According to r²SCAN, ε-cobalt monosilicide has a unit cell dimension a of 4.383 Å, a ρ of 6.864 g/cm^3, an average nearest-neighbor distance of 2.293 Å, a min. Si–1NN distance of 2.293 Å and a d_max from Si to its first coordination shell of 2.712 Å. As measured, it has a = 4.44 Å (FeSi type (B20)) and a density of 6.56 g/cm³ (300 K).
At the LDA level, orthorhombic Sn5CdSe6 (Cmm2) shows a unit cell dimension a of 7.360 Å, a cell length b of 21.45 Å, a c of 3.873 Å, a ρ of 6.407 g/cm^3 and an average nearest-neighbor distance of 2.808 Å.
At the PBEsol level, Sn2GeSi (P-4m2) (at 3 GPa) shows a unit cell dimension a of 4.215 Å, a c of 5.944 Å, a ρ of 5.316 g/cm^3, an average nearest-neighbor distance of 2.571 Å, a min. Sn–1NN distance of 2.564 Å and a d_max from Sn to its first coordination shell of 2.594 Å.
According to PBE, Ir3Ge7-type trimolybdenum heptaantimonide (under an applied pressure of 3 GPa) has a unit cell dimension a of 9.581 Å, a ρ of 8.610 g/cm^3, an average nearest-neighbor distance of 2.803 Å, a min. Mo–1NN distance of 2.791 Å, a d_max from Mo to its first coordination shell of 3.019 Å and a ΔV/V0 of -2.594 %. Experimentally, Mo3Sb7 (cubic Ir3Ge7-type, Im-3m) at ambient pressure has a = 9.559 Å (single crystal, X-ray diffraction).
At the PBE level, Cu6InSn (P4/mmm) shows a unit cell dimension a of 3.869 Å, a c of 7.763 Å, a ρ of 8.784 g/cm^3, an average nearest-neighbor distance of 2.736 Å, a min. Sn–1NN distance of 2.736 Å and a d_max from Sn to its first coordination shell of 2.737 Å.
At the PBEsol level, Cs4TiSnCl12 (P4/mmm) (at 0.5 GPa) shows a unit cell dimension a of 7.171 Å, a c of 10.12 Å, a ρ of 3.587 g/cm^3, an average nearest-neighbor distance of 2.654 Å, a min. Cs–1NN distance of 3.566 Å and a d_max from Cs to its first coordination shell of 3.602 Å.
According to PBEsol, geikielite (magnesium metatitanate) (under an applied pressure of 5 GPa) has a unit cell dimension a of 5.013 Å, a c of 13.68 Å, a ρ of 4.021 g/cm^3, an average nearest-neighbor distance of 1.890 Å, a min. Ti–1NN distance of 1.857 Å and a d_max from Ti to its first coordination shell of 2.078 Å. As measured, MgTiO3 (E2_2, R-3) at ambient pressure has a = 5.05, c = 13.93 Å. As measured, MgTiO3 (hexagonal, R-3) at ambient pressure has a density of 4 g/cm³ (approximate).
According to PBEsol, In7AlP3Sb5 (P3m1) (+1.6% biaxial strain in the (0001) plane) has a unit cell dimension a of 4.451 Å, a c of 28.66 Å, a ρ of 5.175 g/cm^3, an average nearest-neighbor distance of 2.654 Å, a min. Sb–1NN distance of 2.767 Å and a d_max from Sb to its first coordination shell of 2.831 Å.
At the PBEsol level, tetragonal Zr4CAs4 (I4/mmm) shows a unit cell dimension a of 4.639 Å, a c of 21.56 Å, a ρ of 4.843 g/cm^3, an average nearest-neighbor distance of 2.505 Å, a min. As–1NN distance of 2.590 Å and a d_max from As to its first coordination shell of 2.832 Å.
According to PBEsol, HfZrNbN3 (Imm2) (+1% uniaxial strain along [100]) has a unit cell dimension a of 3.197 Å, a cell length b of 4.457 Å, a c of 9.483 Å, a ρ of 9.946 g/cm^3, an average nearest-neighbor distance of 2.216 Å and a min. Hf–1NN distance of 2.196 Å.
According to PBEsol, BaSrTi2O6 (P4mm) (-1.5% biaxial strain in the (001) plane) has a unit cell dimension a of 3.870 Å, a c of 8.104 Å, a ρ of 5.701 g/cm^3, an average nearest-neighbor distance of 2.053 Å, a min. Sr–1NN distance of 2.658 Å and a d_max from Sr to its first coordination shell of 2.847 Å.
At the PBE level, LiFeC2O6 (R32) (+1.5% uniaxial strain along [0001]) shows a unit cell dimension a of 4.627 Å, a c of 16.48 Å, a ρ of 2.980 g/cm^3, an average nearest-neighbor distance of 1.472 Å, a min. C–1NN distance of 1.297 Å and a d_max from C to its first coordination shell of 1.297 Å.
At the PBEsol level, a sheet of BiSbTe3 (+1.5% uniaxial strain in its plane, at right angles to a shortest lattice vector) shows a unit cell dimension a of 4.261 Å, a cell length b of 7.550 Å, an average nearest-neighbor distance of 3.023 Å, a vertical distance between the top and bottom atoms of 7.412 Å, a min. Te–1NN distance of 2.963 Å and a d_max from Te to its first coordination shell of 3.205 Å.
According to PBE, Bi2Te (P-3m1) (+1.5% biaxial strain in the (0001) plane) has a unit cell dimension a of 4.504 Å, a c of 24.49 Å, a ρ of 8.423 g/cm^3, an average nearest-neighbor distance of 3.149 Å, a min. Bi–1NN distance of 3.100 Å and a d_max from Bi to its first coordination shell of 3.484 Å.
According to LDA, orthorhombic GeSb2SeTe3 (Imm2) has a unit cell dimension a of 5.836 Å, a cell length b of 5.934 Å, a c of 11.71 Å, a ρ of 6.370 g/cm^3 and an average nearest-neighbor distance of 2.759 Å.
At the rev-vdW-DF2 level, rhombohedral GeBi2Te4 (R-3m) ((0001)-plane biaxial strain: +2%) shows a unit cell dimension a of 4.446 Å, a c of 40.58 Å, a ρ of 7.179 g/cm^3, an average nearest-neighbor distance of 3.071 Å, a min. Bi–1NN distance of 3.093 Å and a d_max from Bi to its first coordination shell of 3.287 Å. Measurements on unstrained GeBi2Te4 (hexagonal, R-3m) find a = 4.324, c = 41.38 Å. Measurements on unstrained GeBi2Te4 (trigonal, R-3m) find a density of 7.512 g/cm³ (calculated from X-ray cell).
According to PBEsol, orthorhombic ordered Hf0.5Zr0.5O2 (Cmmm) (uniaxially strained by +2% along [100]) has a unit cell dimension a of 6.964 Å, a cell length b of 6.851 Å, a c of 3.199 Å, a ρ of 7.262 g/cm^3, an average nearest-neighbor distance of 2.090 Å and a min. Hf–1NN distance of 2.076 Å.
According to PBE, WCrGe2Si2 (Amm2) (-1% biaxial strain in the (100) plane) has a unit cell dimension a of 4.587 Å, a cell length b of 4.528 Å, a c of 7.881 Å, a ρ of 8.871 g/cm^3, an average nearest-neighbor distance of 2.572 Å and a min. W–1NN distance of 2.581 Å.
According to PBE, D022 titanium trialuminide (I4/mmm) (uniaxially strained by -2.4% along [110]) has a unit cell dimension a of 3.800 Å, a c of 8.656 Å, a ρ of 3.423 g/cm^3, an average nearest-neighbor distance of 2.654 Å, a min. Al–1NN distance of 2.654 Å and a d_max from Al to its first coordination shell of 2.880 Å. As measured, unstrained TiAl3 (I4/mmm) has a density of 3.36 g/cm³. As measured, unstrained TiAl3 (tI8, I4/mmm) has a = 3.85 Å.
According to PBE+U, monoclinic CoTl4O3 (C2/c) has a unit cell dimension a of 13.75 Å, a cell length b of 6.209 Å, a c of 10.05 Å and a cell angle beta (conventional cell) of 115.0 °.
According to r²SCAN, trigonal AlCuAg (P3m1) (under an applied pressure of 9 GPa) has a unit cell dimension a of 2.753 Å, a c of 6.315 Å, a ρ of 7.949 g/cm^3 and an average nearest-neighbor distance of 2.558 Å.
According to r²SCAN, tetragonal YNbO4 (I41/a) (at 5 GPa) has a unit cell dimension a of 5.151 Å, a c of 10.81 Å, a ρ of 5.690 g/cm^3 and an average nearest-neighbor distance of 1.944 Å. Experimentally, YNbO4 (fergusonite, tetragonal, I41/a) at ambient pressure has a density of 5.7 g/cm³ (natural mineral). Experimentally, YNbO4 (fergusonite-(Y), scheelite type, I41/a) at ambient pressure has a = 5.16, c = 10.89 Å.
According to PBEsol, hexagonal Nb2TaC3 (P-6m2) ((0001)-plane biaxial strain: +1.2%) has a unit cell dimension a of 3.730 Å, a c of 13.13 Å, a ρ of 8.459 g/cm^3, an average nearest-neighbor distance of 2.153 Å, a min. Nb–1NN distance of 2.153 Å and a d_max from Nb to its first coordination shell of 2.195 Å.
According to PBE, MgFeO2 (R-3m) has a unit cell dimension a of 2.988 Å, a c of 15.18 Å, a ρ of 4.758 g/cm^3, an average nearest-neighbor distance of 2.119 Å, a min. Mg–1NN distance of 2.099 Å and a d_max from Mg to its first coordination shell of 2.099 Å.